| Crystal | Space group | System | Theory | Volume [Å³/atom] | experimental value |
|---|---|---|---|---|---|
| Pd5Cu4In intermetallic | Cmmm, no. 65 | - | DFT (r2SCAN) | 14.0 | - |
| Li2Ru4RhIr intermetallic | P3m1, no. 156 | - | DFT (r2SCAN) | 13.6 | - |
| SiBrCl | P21/m | - | r2SCAN+rVV10 | 29.5 | - |
| Ni2H3AsO6 | Cm, no. 8 | - | r2SCAN+rVV10 | 8.6 | - |
| MgZn(SeCN)4 | P1 | - | DFT (r2SCAN) | 22.9 | - |
| Tl3SO4F | P-43m, no. 215 | - | r2SCAN+rVV10 | 18.8 | - |
| BaNH | I4mm | - | r2SCAN+rVV10 | 17.1 | - |
| SrCd2In | I4/mcm | - | DFT (r2SCAN) | 28.1 | - |
| CsZnGaS3 (cesium zinc gallium sulfide) | Amm2, no. 38 | - | DFT (r2SCAN) | 25.0 | - |
| LiCaN (lithium calcium nitride) | P4_2/mmc, no. 131 | - | DFT (r2SCAN) | 15.3 | - |
| TaNSe | Pmmn, no. 59 | - | DFT (r2SCAN) | 19.4 | - |
| KBiTi2O6 (potassium bismuth titanium oxide) | I4mm, no. 107 | - | DFT (r2SCAN) | 13.0 | - |
| LiCuMgTe2 (lithium copper magnesium telluride) | P3m1, no. 156 | - | DFT (PBE) | 23.0 | - |
| NbTe2 (niobium telluride) | C2/m, no. 12 | - | vdW-DF3-opt2 | 26.2 | - |
| marcasite-type FeP2 | Pnnm | - | DFT (PBEsol) | 12.3 | - |
| NaNbS2 (sodium niobium sulfide) | P6_3/mmc, no. 194 | - | DFT (r2SCAN) | 17.8 | volume = 17.81 Å³/atom (diffraction) |
| RbTaF6 | R-3 | - | DFT (r2SCAN) | 16.2 | - |
| AgNO3 | C2/c, no. 15 | - | r2SCAN+rVV10 | 11.9 | AgNO3 (Pbca): volume = 12.97 Å³/atom (diffraction) |
| CdNO3Br | Pc, no. 7 | - | HSE06+D3 | 17.1 | - |
| LiBeSb (lithium beryllium antimonide) | F-43m, no. 216 | - | DFT (r2SCAN) | 18.3 | LiBeSb (P63mc): volume = 16.78 Å³/atom (diffraction) |
| BaZn2 intermetallic | P6/mmm, no. 191 | - | r2SCAN+rVV10 | 27.6 | - |
| AgBiCdSe3 (silver bismuth cadmium selenide) | P3m1, no. 156 | - | r2SCAN+rVV10 | 24.0 | - |
| KB2F7 | C2, no. 5 | - | r2SCAN+rVV10 | 14.5 | - |
| Sr5Ta4O15 (strontium tantalum oxide) | P-3c1, no. 165 | - | DFT (r2SCAN) | 13.3 | - |
| Rb2O | P-3m1 | - | rev-vdW-DF2 | 30.0 | Rb2O (Fm-3m): volume = 25.52 Å³/atom (diffraction) |
| Li2RhCu | P-6m2 | - | DFT (r2SCAN) | 12.9 | - |
| Ra3SiO | Pnma, no. 62 | - | r2SCAN+rVV10 | 33.5 | - |
| Cs3RbAgI3 | R-3m | no spin | r2SCAN+rVV10 | 44.6 | - |
| SrGaSn intermetallic | P6_3/mmc, no. 194 | - | r2SCAN+rVV10 | 27.9 | volume = 27.91 Å³/atom (diffraction) |
| CaBrO4Cl | C2, no. 5 | - | DFT (r2SCAN) | 17.0 | - |
| Mg2CoH6 | Fm-3m | - | DFT (PBE) | 7.2 | - |
| Ga3N2H6Cl7 | P1, no. 1 | - | r2SCAN+D4 | 18.9 | - |